ScPtAuCu [Pmmm], +0.75% biaxial strain in the (001) plane / MS1 / N(E) within ~0.2 eV of E$_F$ 0.469 states/eV per atom / average Fermi velocity 5.145 10⁵ m/s / E$_{strained}$ − E$_{unstrained}$ 0.629 meV atom⁻¹ / average in-plane stress (tensile positive) 1.321 GPa
CoC$_4$N$_2$H$_4$Cl$_2$ [Cmmm] / HSE06 / highest spin moment of any atom 0.917 μB
Ti$_2$WRuN$_4$ [P$\bar{6}$m2] / LAK (remark: doubtful: it includes the strain energy of another functional's geometry) / formation energy per atom -0.72 eV per atom
Sc$_6$MnGeN [F$\bar{4}$3m] / PET-OMat-S (machine-learned potential) / bulk modulus B$_0$ 81 GPa
PbCd$_2$ZnSe$_4$ [P1], Cm order with 46% unlike pairs / GGA-PBEsol / volume 28.2 Å³ per atom
MoMnIrGe [F$\bar{4}$3m], -1% uniaxial strain along [001] / LDA / volume 13.3 Å³ per atom
ZrTaAl [P6$_3$/mmc] / EAM (force field) / volume 20.1 Å³ per atom
GeSeO [P3$_1$] / r²SCAN / hole eff. mass (directional harmonic avg.) 1.009 m0 / G$_H$ 20.56 GPa / Hill Young's modulus E$_H$ 51.87 GPa / C$_{11}$ 52.92 GPa / C$_{12}$ 22.34 GPa
AgHgS [Ima2] / TPSSh / computed energy gap 1.57 eV
CdBi$_2$O$_4$ [C2/m] / HSE06 / volume 16.4 Å³ per atom [lab value: CdBi2O4 (I41/amd): volume = 17.49 Å³/atom (293 K, diffraction)]
Ru2CoNiAl4 [P4mm] / PET-OMat-S (machine-learned potential) / G$_H$ 95.56 GPa / Hill Young's modulus E$_H$ 242.7 GPa / C$_{11}$ 257.6 GPa / C$_{12}$ 135.5 GPa / C$_{13}$ 125.3 GPa / C$_{33}$ 297.2 GPa
Ge$_2$Sn$_3$ZnO$_6$ [P4mm], at 2 GPa / DD-PBE0 / computed energy gap 1.10 eV
Ag$_2$Te$_3$ [R$\bar{3}$m] / LDA / computed energy gap 0.00 eV
HfO$_2$ [P4$_2$/nmc], +3% shear strain between [001] and [110] / GGA-PBEsol / computed energy gap 4.46 eV [lab value: unstrained HfO2 (amorphous): band gap = 5.7 eV (electron energy loss spectroscopy)]
Rb2MnBr4 [I4/mmm], on the lattice of Rb2MnCl4 / HSE06 / highest spin moment of any atom 4.509 μB
ZrCoGe$_2$ [P4/nmm] / r²SCAN / bulk modulus B$_0$ 138 GPa
In$_7$P$_4$As$_3$ [R3m], R3m order with 29% unlike pairs / revPBE0 / computed smallest direct gap 1.522 eV
BeZnTe$_2$ [Pm], Pm order with 58% unlike pairs / MACE-MPA-0 (machine-learned potential) / bulk modulus B$_0$ 54 GPa
Li$_{14}$P$_2$N$_6$O$_3$ [P$\bar{3}$], +1.2% biaxial strain in the (0001) plane / GGA-PBEsol / m$_e$* 0.63 m0
Cs2PdS2 [Cmc21], -3.6% biaxial strain in the (100) plane, other dimensions held / GGA-PBEsol (remark: doubtful: two programs disagree under PBEsol) / E$_{strained}$ − E$_{unstrained}$ 19.21 meV atom⁻¹
Ru$_7$Ge$_4$ [Imm2] / r²SCAN / N(E) within ~0.4 eV of E$_F$ 0.772 states/eV per atom
Ga$_4$AlInN$_6$ [Cmmm], -1.6% uniaxial strain along [001] / HSE06 (remark: without LO-TO splitting) / highest Γ-point phonon frequency 758 cm-1
TiCo$_6$Ge$_6$ [P6/mmm] / MACE-MPA-0 (machine-learned potential) / volume 13.1 Å³ per atom
IrCo$_6$Ni$_5$ [Cmmm] / GGA-PBEsol / volume 10.8 Å³ per atom
Ba$_3$Lu$_2$S$_6$ [I4/mmm] / GGA-PBEsol / optical transition energy (median) 5.535 eV
Mg$_5$Sn$_3$ [P4/mmm] / r²SCAN / volume 23.4 Å³ per atom
HfFeAs [P$\bar{6}$2m] / GGA-PBEsol (remark: not the ground state) / C$_{13}$ 174.3 GPa / C$_{33}$ 277.2 GPa / C$_{44}$ 125.4 GPa / highest spin moment of any atom 1.150 μB / polycrystalline Poisson's ratio ν (Hill average) 0.327 / longitudinal sound velocity v$_l$ (polycrystalline) 4.711 km/s
CuZrP2 [P4/nmm], at 6 GPa / mBEEF / volume 14.3 Å³ per atom
ScTaMoIr [F-43m], on the lattice of TiTaMoIr / r2SCAN+SOC / N(E) within ~0.2 eV of E$_F$ 0.843 states/eV per atom
CdRhCo2C [P4/mmm] / rSCAN / computed energy gap 0.00 eV
Ni$_5$In$_2$Pb [I4/mmm] / PET-OMat-S (machine-learned potential) / lowest Γ-point phonon frequency excluding acoustic modes (imaginary reported as negative) -65.02 cm-1
Ag$_8$Ni [I4/mmm], +3% biaxial strain in the (001) plane / r²SCAN / computed energy gap 0.00 eV